Simulation summary

HSEsol gives Ge5Si2C (Cmm2) a calculated band gap of 0.00 eV.
GGA-PBEsol gives CuAl2-type Ta2Ni (I4/mcm) (-1.5% biaxial strain in the (001) plane) a calculated band gap of 0.00 eV. As measured, unstrained Ta2Ni (C16, I4/mcm) has a band gap of 0 eV (a metal, no gap).
DFT-LDA predicts that MgScSi2 (P4/mmm, tetragonal) (constrained to the MgScGe2 lattice) has a calculated band gap of 0.00 eV.
AM05 gives Si5C3Ge2 (I-4m2) (-1.6% biaxial strain in the (001) plane) a calculated band gap of 0.00 eV.
HSE06 hybrid DFT predicts that Zn2Sn2SSe2Te (Pmm2, orthorhombic) has a calculated band gap of 0.00 eV.
rev-vdW-DF2 predicts that InHSe (P-1, triclinic) has a calculated band gap of 1.30 eV.
DSH predicts that SrLuAgSe3 (C2/m, monoclinic) has a calculated band gap of 2.02 eV.
mBEEF gives Zn2Sb (P6_3/mmc, hexagonal) a calculated band gap of 0.00 eV.
HSEsol gives Hg2SSe (I-42d, tetragonal) (constrained to the Cd2SSe lattice) a calculated band gap of 0.00 eV.
SCAN+rVV10 gives Cs2InGaSe4 (C2, monoclinic) a calculated band gap of 2.66 eV.
HISS predicts that LaNiSn (P4/nmm, tetragonal) has a calculated band gap of 0.00 eV. When LaNiSn (Pnma) is measured, the band gap is 0 eV (a metal, no gap).
DFT-LDA gives Pd2B (I4/mcm) a calculated band gap of 0.00 eV.